Computed values

* PdPtSn2S8 [P-1]: r2SCAN+rVV10 theoretical band gap 0.69 eV
* SrAuO2 [P4/mmm]: r²SCAN theoretical band gap 0.00 eV
* ZrRu4Si3 [P4/mmm], lattice fixed to that of ZrRu4Al3: r2SCAN+rVV10 theoretical band gap 0.00 eV
* RbTlCuAuI4 [C2], +0.5% uniaxial deformation along [100]: HSE12s theoretical band gap 3.80 eV
* Pt3S2Se2Te2 [P3m1]: HISS theoretical band gap 0.00 eV
* eta-trimanganese dinitride, +3% (001) biaxial strain, out-of-plane dimension fixed: HSE06 theoretical band gap 0.00 eV
* ordered Mg0.25Zn0.75O [Amm2]: HSE06 theoretical band gap 3.04 eV [measured: Mg0.25Zn0.75O (alloy, P63mc): band gap = 3.83 eV (film, optical absorption)]
* TaMo7 [P4/mmm]: HISS+SOC theoretical band gap 0.00 eV
* ordered HfSn0.5Ge0.5O4 [I-4m2]: HSE06 theoretical band gap 5.04 eV
* LaHBrI [R3m], at 1.5 GPa: r2SCAN0 theoretical band gap 5.36 eV
* Cu2SnGeO6 [Pmm2]: PBEsol+D3(BJ) (remark: not the ground state) theoretical band gap 0.00 eV
* V5W3 [Cmmm]: HSE06 theoretical band gap 0.00 eV
* InGa2N3 [I-4m2], +3% uniaxial strain along [001], other dimensions held: DD-RSH-CAM (remark: doubtful: the k-mesh, or the interpolation on it, may be too coarse) theoretical band gap 1.39 eV
* GeSb4STe6 [P-3m1]: LDA (VWN) theoretical band gap 0.23 eV
* NaCuHgSnS4 [I-4], lattice fixed to that of AgCuHgSnS4: r2SCAN+SOC theoretical band gap 0.53 eV
* Pt2IrAg [Pmmm]: rev-vdW-DF2 theoretical band gap 0.00 eV
* arsenic sulfoiodide [C2/m]: r2SCAN+D3(BJ) theoretical band gap 1.47 eV
* ScGa5N6 [P-4m2]: PBEsol theoretical band gap 1.76 eV
* CdZn2SSe2 [I-4m2], lattice fixed to that of MgZn2SSe2: HSE06 theoretical band gap 2.25 eV
* cubic BaF2 [Fm-3m], -0.8% biaxial strain in the (110) plane: HSE06 theoretical band gap 8.80 eV [measured: unstrained BaF2 (Fm-3m): band gap = 10.5 eV]
* SnWMoS6 [Cm], +2% uniaxial deformation along [010]: DD-PBE0 theoretical band gap 0.65 eV
* NaLi3Sr2Te4 [Cm]: r²SCAN theoretical band gap 2.96 eV
* RbKAuAs [P21/m]: DD-RSH-CAM theoretical band gap 2.01 eV
* W3Mo6Mn2Cr [Imm2]: PBEsol theoretical band gap 0.00 eV